Calculated properties

r²SCAN predicts that the (11-20) surface of AlGa2As3 in P3m1 (10.0 Å film) has an electron affinity of 4.23 eV.
PBE predicts that the GeNiPd (100) surface in P4/nmm, No. 129 (film 5.4 angstroms in thickness) has a work function of 4.43 eV.
r²SCAN gives a neutral Si_Ge center in ordered Ge0.2Si0.8 in Imma, No. 74 (supercell of 30 atoms, under germanium-rich conditions) a defect formation energy of -0.04 eV.
PBEsol gives the CsI2Tl (10-10) surface in P-3m1, No. 164 (film 18.0 angstroms in thickness) an electron affinity of 2.82 eV.
MACE-MPA-0+D3(BJ) (machine-learned potential) gives InAlO3 in R3c a bulk modulus of 173 GPa.
r²SCAN+rVV10 predicts that a neutral V_Mg center in MgO (simulation box of 32 atoms) has a mean outward shift of the defect site's first shell of neighbours of 0.091 Å and a largest shift of a host atom of 0.091 Å.
PBE gives the CdPbSeTe (11-20) surface in R3m, No. 160 (film 8.7 angstroms in thickness) an ionization energy of 5.11 eV.
HSE06@PBE predicts that the alpha-LiFeO2-type InLiO2 (001) surface (film 4.6 angstroms in thickness) has a calculated smallest direct gap of 2.625 eV.
HSE06 predicts that monoclinic HfO2 in P21/c, No. 14 has a calculated band gap of 5.58 eV. As measured, it has a band gap of 5.31 eV (monoclinic, powder, 300 K, diffuse reflectance).
r²SCAN predicts that a neutral V_O center in β-BeO (simulation box of 32 atoms) has a mean outward shift of the defect site's first shell of neighbours of -0.044 Å and a largest shift of a host atom of 0.059 Å.
r²SCAN predicts that a neutral V_O center in rock-salt OSr (supercell of 32 atoms, under strontium-rich conditions) has a defect formation energy of 0.95 eV.
PBE0 predicts that V substituting for Mo in WMoO6 in P4mm (1 in 4) has a calculated widest gap near the Fermi level of 1.039 eV and a calculated gap between filled and empty levels of 0.000 eV.
LDA predicts that a (001) slab of karrooite (MgO5Ti2) in Cmcm, No. 63 (film 4.9 angstroms in thickness) has a surface energy of 1.63 J/m2.
SevenNet-0 (machine-learned potential) gives a neutral In vacancy in a sheet of InSbSe3 (35-atom cell, from the pure elements) a defect formation energy of 2.22 eV.
PBEsol gives a Sb_Si center (site 2 of 2) in ordered Ge0.25Si0.75O2 in P-4, No. 81 (on 1 of 6 sublattice sites) a net spin moment of the cell of 1 μB and a largest spin moment on one atom of 0.213 μB.
r²SCAN predicts that a sheet of CdI2-type FeBr2 in P-3m1 (1 layer) has a net moment of 1.33 μB/atom.
r²SCAN gives a (001) thin film of Cr (ca. 10 Å thick, outermost chromium exchanged for manganese) (remark: doubtful) a density of states within about 0.2 eV of the Fermi level of 0.288 states/eV per atom, a spin polarisation near the Fermi level of 34.22 % and a largest spin moment on one atom of 3.751 μB.
PET-OMat-S (machine-learned potential) gives GaInO3 II a volume of 12.0 Å³/atom. Experiment gives it a volume of 11.42 Å³/atom (diffraction).
PET-MAD-S 1.6 (machine-learned potential) predicts that As2B6N3P in P31m, No. 157 has a volume of 9.4 Å³/atom.
PET-OMat-S (machine-learned potential) gives the InSe4Ta4Te4 (001) surface in F-43m, No. 216 (film 5.6 angstroms in thickness) a surface energy of 0.22 J/m2.
MACE-MPA-0 (machine-learned potential) predicts that a neutral Ti_Pb center in ordered PbZr0.5Ti0.5O3 in Pmm2, No. 25 (vs. pure elements, 30 atoms/cell) (remark: doubtful: it relaxed to a cell whose proportions differ from the given one's by over 8%) has a defect formation energy of -1.98 eV.
RPBE gives the MoNb (110) surface in Pm-3m, No. 221 (film 11.4 angstroms in thickness) a density of states within about 0.2 eV of the Fermi level of 0.845 states/eV per atom.
PBE predicts that a neutral V_Rh center in rutile O2Rh (supercell of 24 atoms, under oxygen-rich conditions) (remark: doubtful: it includes the strain energy of another functional's geometry) has a defect formation energy of 2.16 eV.
PBEsol predicts that BCTa4 in I422, No. 97 has a density of states within about 0.4 eV of the Fermi level of 0.431 states/eV per atom.
PBE predicts that ordered AlSb0.75As0.25 in P-43m, No. 215 has a calculated band gap of 0.70 eV.
r²SCAN gives a neutral Al_Ir center (site 3 of 3) in Al6CoIr5 in Cmmm, No. 65 (simulation box of 36 atoms) a density of states within about 0.4 eV of the Fermi level of 0.230 states/eV per atom, a spin polarisation near the Fermi level of 28.83 %, a net spin moment of the cell of 2.79 μB and a largest spin moment on one atom of 1.222 μB.
PBEsol predicts that a (001) film of VNi2 (about 8 Å thick) has a lattice constant a of 2.502 Å, a lattice constant b of 3.522 Å, a mean distance to the nearest neighbour of 2.455 Å and a height between the outermost atoms of 6.141 Å.
PBE gives Si8TaW3 in Cmmm, No. 65 (remark: doubtful: it includes the strain energy of another functional's geometry) an energy of formation of -0.35 eV/atom.
PBE predicts that a neutral V_Mo center (site 2 of 2) in MoN3W2 in P3m1, No. 156 (simulation box of 48 atoms) has a mean outward shift of the defect site's first shell of neighbours of 0.037 Å and a largest shift of a host atom of 0.185 Å.
RPBE gives a two-dimensional structure of NbS4W in Cm, No. 8 (2 monolayers) a work function of 5.82 eV.
PBEsol predicts that the AlAsW (110) surface in I4mm, No. 107 (film 7.0 angstroms in thickness) has a density of states within about 0.2 eV of the Fermi level of 0.713 states/eV per atom.
r²SCAN predicts that the CHfN2Ti2 (010) surface in Imm2, No. 44 (film 8.7 angstroms in thickness) has a density of states within about 0.2 eV of the Fermi level of 0.277 states/eV per atom.